DFT results

According to PBEsol, Al1 Ga1 Sb2 in R3m has a volume of 29 Å³/atom.
At the PET-MAD-S 1.6+D3(BJ) (machine-learned potential) level, BaSrH3NSe6 in P-62c shows a volume of 23 Å³/atom.
In the lab, SiO2 (P6422) shows a volume of 13.23 Å³/atom (diffraction). At the r²SCAN level, SiO2 in P6422 shows a volume of 14 Å³/atom.
At the PBE level, Cl2 Li5 N1 in P2/m shows a volume of 14 Å³/atom.
According to PBEsol, MgNiF4 in Cmmm has a volume of 11 Å³/atom.
Experimentally, LiNbO3 (R-3) has a volume of 11.26 Å³/atom (diffraction). At the LAK level, ilmenite-type lithium niobate shows a volume of 12 Å³/atom.
According to PBEsol, Co2 Ni1 Si6 in Immm has a volume of 13 Å³/atom.
According to PET-OMAD-S (machine-learned potential), Al2 Ga1 In1 Sb4 in P-42m has a volume of 30 Å³/atom.
According to PBE, As1 Ga2 In1 P2 in Imm2 has a volume of 24 Å³/atom.
At the PBE level, Hf1 Nb1 O4 in P4/mmm shows a volume of 11 Å³/atom.
Experiment gives LiBr (Fm-3m) a volume of 20.81 Å³/atom (diffraction). According to PET-OMat-S (machine-learned potential), rock-salt LiBr in Fm-3m has a volume of 21 Å³/atom.
At the MACE-MPA-0+D3(BJ) (machine-learned potential) level, In4GaNAs4 in Imm2 shows a volume of 24 Å³/atom.
According to r²SCAN, TaP in I41md has a volume of 16 Å³/atom.
In experiments on BiSeI (Pnma), the volume is 32.34 Å³/atom (293 K, diffraction). According to PBEsol, bismuth selenoiodide (BiSeI) in Pnma has a volume of 32 Å³/atom.
At the PET-OMat-S (machine-learned potential) level, Cr1 Mo1 O4 in Cmmm (remark: not the ground state; doubtful: it relaxed to a cell whose proportions differ from the given one's by over 8%) shows a volume of 11 Å³/atom.
At the SevenNet-0 (machine-learned potential) level, Co1 Ni1 O5 Sr2 in P4/mmm shows a volume of 13 Å³/atom.
According to PET-OMat-S+D3(BJ) (machine-learned potential), Cd2 Cl6 Hg1 in C2/m has a volume of 26 Å³/atom.
Experimentally, Bi2O2Se (I4/mmm) has a volume of 18.49 Å³/atom (diffraction). According to MACE-MPA-0 (machine-learned potential), bismuth oxyselenide (Bi2O2Se) in Fmmm has a volume of 19 Å³/atom.
Experimentally, Ti3Al (P63/mmc) has a volume of 16.72 Å³/atom (300 K, diffraction). At the MACE-MPA-0 (machine-learned potential) level, L12 trititanium aluminide in Pm-3m shows a volume of 17 Å³/atom.
At the GFN1-xTB (tight binding) level, Al3 As4 Ga1 in Pm-3m shows a volume of 17 Å³/atom.
At the r2SCAN+D3(BJ)-ATM level, Ca2NCl in R-3m shows a volume of 19 Å³/atom.
According to PBE, Ge3 Si1 in P3m1 has a volume of 23 Å³/atom.
According to GFN1-xTB (tight binding), Si2SnGe in P31m has a volume of 25 Å³/atom.
According to PBE, N2 Ta1 Zr1 in P-6m2 has a volume of 11 Å³/atom.
At the CHGNet 0.3.0 (machine-learned potential) level, Cd1 S3 Zn2 in I-4m2 shows a volume of 22 Å³/atom.
At the PET-MAD-S 1.6 (machine-learned potential) level, Sc3In2N5 in I4/mmm shows a volume of 12 Å³/atom.
Experimentally, Lu1 Ru2 Si2 (I4/mmm) has a volume of 16.06 Å³/atom (diffraction). According to PET-OMAD-S (machine-learned potential), Lu1 Ru2 Si2 in I4/mmm has a volume of 16 Å³/atom.
At the PBE level, Al1 F6 Ga1 in R-3 shows a volume of 12 Å³/atom.
As measured, Ni (Fm-3m) has a volume of 10.94 Å³/atom (diffraction). According to r²SCAN, nickel (Ni) in Fm-3m has a volume of 11 Å³/atom.
In the lab, TaNO (P21/c) shows a volume of 10.66 Å³/atom (diffraction). At the PBEsol level, β-TaNO in P21/c shows a volume of 11 Å³/atom.
According to PBE, Ge1 N8 Si4 Zr1 in P1 has a volume of 11 Å³/atom.
Experimentally, Cs3AlF6 (Fm-3m) has a volume of 20.26 Å³/atom (diffraction). At the r²SCAN level, cubic cesium hexafluoroaluminate shows a volume of 20 Å³/atom.